Benchmark for Tm2Ni12P7 (P-6)

Lattice constant a. Experiment gives 9.058 Å (single crystal, single-crystal X-ray diffraction). Calculations give 9.006 Å with GGA-PBE.

Lattice constant c. In the lab it is 3.664 Å (single crystal, single-crystal X-ray diffraction). Calculations give 3.663 Å with GGA-PBE.